Simulation summary

## zinc-blende aluminum phosphide(110) surface (F-43m, No. 216), 5.8 Å thick
r2SCAN+rVV10 results
calculated smallest direct gap: 0.816 eV
experimental value: bulk AlP (zincblende, F-43m): smallest direct gap = 3.58 eV (300 K)

## hexagonal ordered Sr0.5Ca0.5O (P-6m2, No. 187)
HSE06+D3(BJ) results
calculated smallest direct gap: 4.901 eV

## layered hexagonal aluminum nitride(0001) surface (P6_3/mmc, No. 194), 12.6 Å thick
DFT (PBE) results
calculated smallest direct gap: 3.360 eV
experimental value: AlN (F-43m): smallest direct gap = 5.93 eV (film, spectroscopic ellipsometry)

## TlCl (Fm-3m), (001) surface, 13.1 Å film
PBE0@PBE results
calculated smallest direct gap: 4.619 eV
experimental value: bulk TlCl (CsCl structure, Pm-3m): smallest direct gap = 3.41 eV (4.2 K, X6+ to X6-)

## vacancy-ordered double perovskite Cs2PtBr6 (Fm-3m), (110) surface, 15.0 Å film
LAK results
calculated smallest direct gap: 1.722 eV
experimental value: bulk Cs2PtBr6 (Fm-3m): optical gap = 1.88 eV (powder)

## trigonal ordered In0.5Ga0.5S (P-3m1, No. 164)
HSE06@PBE results
calculated smallest direct gap: 1.791 eV

## β-TaNO(010) surface (P2_1/c, No. 14), 7.6 Å thick
HSE06@PBE results
calculated smallest direct gap: 1.802 eV
experimental value: bulk TaNO (P21/c): smallest direct gap = 2.67 eV (powder, optical)

## rock-salt potassium hydride(001) surface, 11.2 Å thick
hybrid DFT (HSE06) results
remark: doubtful: the cell, or its vacuum, may be too small for this result
calculated smallest direct gap: 4.379 eV

## B1 lithium chloride(001) surface, 7.6 Å thick
HSEsol results
calculated smallest direct gap: 7.096 eV
experimental value: bulk LiCl (Fm-3m): band gap = 9.4 eV

## rhombohedral Sb2SeTe2 (R3m, No. 160), atomically thin sheet, 3L
hybrid DFT (HSE06) results
remark: doubtful
calculated smallest direct gap: 0.216 eV
experimental value: bulk Sb2SeTe2 (alloy, R-3m): band gap = 0.24 eV (300 K, infrared transmission)

## orthorhombic tridymite (silica) (C222_1, No. 20), (110) facet, 13.1 Å thick
HSE06@PBE results
calculated smallest direct gap: 3.947 eV
experimental value: bulk SiO2 (P42/mnm): optical gap = 8.75 eV (single crystal, 290 K, optical absorption threshold)

## monoclinic CsReN2F2 (C2/c, No. 15)
PBE0@PBE results
calculated smallest direct gap: 2.701 eV

## Sb2Te3 (R-3m), sheet, 2 layers
revPBE+D3 results
calculated smallest direct gap: 0.493 eV

## monoclinic W2Mo2S7Se (Pm, No. 6), atomically thin sheet, 1 monolayer
PBE0@PBE results
calculated smallest direct gap: 3.042 eV

## ilmenite-type magnesium metastannate(0001) surface, 4.7 Å thick
HSE06@PBE results
calculated smallest direct gap: 4.859 eV

## InGa3N4 (Cm)
HSE06@PBE results
calculated smallest direct gap: 2.182 eV
experimental value: In0.25Ga0.75N (alloy, wurtzite, P63mc): band gap = 2.71 eV (film, spectroscopic ellipsometry)